According to vdW-DF2, Zr2AlN [R3m] has an average DOS within approximately ±0.2 eV of the Fermi level of 0.461 states/eV per atom and an avg. Fermi velocity v_F of 3.955 10⁵ m/s.

At the GGA-PBEsol level, FeCo2Ga [Fm-3m] (+0.8% biaxial strain in the (001) plane) shows a net magnetic moment μ of 1.25 μ_B/atom. In experiments on unstrained FeCo2Ga (Fm-3m), the saturation moment per atom is 1.29 μB (at 4.2 or 5 K).

According to HSE12, Cs2ZrI6 [Fm-3m] has a calculated E_gap of 3.09 eV.

At the r²SCAN+rVV10 level, Ni9Ga2Ge [P-3m1] shows an average DOS within approximately ±0.4 eV of the Fermi level of 0.621 states/eV per atom, a spin polarisation of the electronic states near the Fermi level of -45.26 %, a maximum local spin moment of 0.297 Bohr magnetons and an enthalpy of mixing ΔH_mix from the Pm-3m end members Ni3Ge and Ni3Ga of -0.354 meV per atom.

At the r²SCAN+D3(BJ) level, CuAuF4 [C2/m] shows a net magnetic moment μ of 0.00 μ_B/atom.

At the HISS+SOC level, Ca2ZnWO6 [I4/m] (remark: without LO-TO splitting) shows a highest-frequency Γ mode without LO–TO splitting of 914 1/cm.

According to HSE06, IrMnTe4 [P2/m] (remark: doubtful: it includes the strain energy of another functional's geometry) has a formation energy per atom of -0.34 eV/atom.

At the r²SCAN-L level, TiVZn4 [F-43m] (remark: not the ground state) shows an average DOS within approximately ±0.2 eV of the Fermi level of 0.705 states/eV per atom and a spin polarisation of the electronic states near the Fermi level of -61.91 %.

At the r²SCAN level, MgFeGa [I4mm] (remark: not the ground state; doubtful) shows a bulk modulus B_0 of 54 GPa.

According to r²SCAN, ScGaN2 [P3m1] (-4.5% uniaxial strain along [1-100]) has an energy relative to the unstrained structure of 15.32 meV per atom and an axial stress under uniaxial loading (tensile positive) of -8.155 GPa.

According to LDA, α-PbO2-type titania has a V/N of 9.9 A^3/atom. In experiments on TiO2 (P42/mnm), the volume is 10.41 Å³/atom (diffraction).

According to HSE06, ZrSn3S5Se3 [R3m] has a calculated minimum direct band gap of 1.069 eV and a hole effective mass (harmonic mean over directions) of 0.541 m0.

According to HSE06, ScTiSnN [P-3m1] has a lowest Γ-point phonon frequency excluding acoustic modes (imaginary reported as negative) of 67.11 1/cm.

At the r²SCAN level, HfZrTi2As2 [I4mm] (under an applied pressure of 5 GPa) shows an average DOS within approximately ±0.2 eV of the Fermi level of 0.452 states/eV per atom.

At the GGA-PBEsol level, PtRhAl2 [I-4m2] (lattice fixed to that of PtNiAl2) shows a resistivity ρ at 300 K of 15.1 μΩ-cm.

According to Stillinger-Weber (force field), ordered Hg0.2Zn0.8Te [I-4m2] (under an applied pressure of 2 GPa) has a V/N of 28.3 A^3/atom.